DFT results

Measurements on YbSi (Cmcm) find a = 4.19, c = 3.77 Å (on the paper's own axes). Measurements on unstrained YbSi (Cmcm) find a density of 8.169 g/cm³ (X-ray). With r2SCAN, we obtain for YbSi [Cmcm] (+0.8% uniaxial strain parallel to [100]) a unit-cell parameter a of 4.529 Å, a lattice constant b of 10.51 Å, a c lattice constant of 3.863 Å, a theoretical density of 7.266 g cm⁻³, an average nearest-neighbor distance ⟨dNN⟩ of 2.742 Å and a d_min(Si–first shell) of 2.423 Å.
Experiment gives unstrained RbOH (B33, Cmcm) a density of 3.203 g/cm³. Calculations on rubidium hydroxide (RbOH) [Cmcm] (-1% biaxial strain parallel to (001)) with PBE yield a unit-cell parameter a of 4.177 Å, a lattice constant b of 12.33 Å, a c lattice constant of 4.239 Å, a theoretical density of 3.117 g cm⁻³, an average nearest-neighbor distance ⟨dNN⟩ of 1.573 Å and a d_min(Rb–first shell) of 2.770 Å.
With PBEsol, we obtain for W6AlSiC4 [P-6m2] (-1% uniaxial strain along [1-100]) a unit-cell parameter a of 3.044 Å, a c lattice constant of 17.93 Å, a theoretical density of 13.83 g cm⁻³, an average nearest-neighbor distance ⟨dNN⟩ of 2.213 Å, a d_min(W–first shell) of 2.086 Å and a maximum distance from W to its first-shell neighbors of 2.191 Å.
With r²SCAN+D3(BJ), we obtain for ordered InTe₀.₅Se₀.₅ [P-6m2] (+1.5% biaxial strain parallel to (0001)) a unit-cell parameter a of 4.235 Å, a c lattice constant of 34.47 Å, a theoretical density of 5.412 g cm⁻³, an average nearest-neighbor distance ⟨dNN⟩ of 2.752 Å, a d_min(Te–first shell) of 2.826 Å and a maximum distance from Te to its first-shell neighbors of 2.827 Å.
Calculations on inverse Heusler Mn₂CoSi with PBE (remark: doubtful) yield a unit-cell parameter a of 5.617 Å, a theoretical density of 7.378 g cm⁻³ and an average nearest-neighbor distance ⟨dNN⟩ of 2.432 Å.
With PBE+U, we obtain for Gd₁₂Co₆Pb [Im-3] a unit-cell parameter a of 9.837 Å.
Experimentally, Nb2O5 (P2/m) has a = 21.08, b = 3.83, c = 19.33 Å (298 K, powder X-ray diffraction, on the paper's own axes). Experimentally, unstrained Nb2O5 (H-Nb2O5, P2/m) has a density of 4.55 g/cm³. With r2SCAN, we obtain for niobium pentoxide (Nb₂O₅) [P2/m] (-3% uniaxial strain parallel to [010]) a unit-cell parameter a of 3.878 Å, a lattice constant b of 3.737 Å, a c lattice constant of 6.662 Å, a theoretical density of 4.657 g cm⁻³, an average nearest-neighbor distance ⟨dNN⟩ of 1.898 Å and a d_min(O–first shell) of 1.896 Å.
Calculations on Co₂PtPd [Cmmm] (-1% uniaxial strain parallel to [001]) with PBE yield a unit-cell parameter a of 5.366 Å, a lattice constant b of 7.488 Å, a c lattice constant of 2.653 Å, a theoretical density of 13.07 g cm⁻³, an average nearest-neighbor distance ⟨dNN⟩ of 2.653 Å and a d_min(Pt–first shell) of 2.653 Å.